Simulation summary

compound, symmetry, case, method, remark, result, experimental value
rhombohedral GaZnPS, R3m, -, mBJ, -, calculated Eg^dir − Eg (mBJ) 0.30 eV, -
orthorhombic VAl2O5, Cmcm, (100) facet, r2SCAN+rVV10, -, surface energy γ 1.43 J/m², -
tetragonal PbBa3F8, I4/mmm, -, DFT-HSE06, -, "calculated smallest direct band-gap energy Eg,dir 7.17 eV; calculated Eg^SOC 6.29 eV", -
β-manganese(II) pyrovanadate, -, -, "r2SCAN+DMFT at 600 K, paramagnetic", -, largest DMFT instantaneous local moment m_inst along the spin quantisation axis 4.80 μ_B; largest long-lived local moment along one axis in paramagnetic DMFT 4.78 μ_B; PM-phase electronic gap within DMFT 1.9 eV, "band gap 1.75 eV (beta, monoclinic thortveitite-like, powder, UV-vis diffuse reflectance)"
Sr(OH)2, Pnma, -, DFT-r2SCAN, -, magnetic moment 0.00 μB per atom, -
alpha-sodium aluminum dioxide, -, -, DFT-r2SCAN, -, bulk elastic modulus 150 GPa, -
orthorhombic SbSe2, Cmc21, -, DFT-HSE06, -, calculated bandgap 0.76 eV, -
triclinic MnSb2F12, P-1, -, r2SCAN+rVV10, the magnetic order is undecided, largest atomic magnetic moment 4.25 μ_B; net magnetization 0.29 T; energy advantage of parallel spin alignment over the best alternative arrangement -1 meV per magnetic atom, -
tetragonal Ta2La2BaN6, I4/mmm, (001) facet, DFT-r2SCAN, -, E_vac − E_VBM 1.04 eV, -
Ca3LaH8, Pm-3m, "wavelength: 633, thickness: 10", "r2SCAN, from the optical spectrum", -, Drude plasma frequency 2.68 eV, -
Na3BS3, C2/c, -, DFT-r2SCAN, -, cell volume per atom 20.5 Å³ per atom, volume 20.90 Å³/atom (diffraction)
Ba3(BO3)P, P63/mmc, -, diffusion Monte Carlo on cohesion (with LDA's fixed nodes), -, DMC atomization energy per atom 5.40 eV per atom, -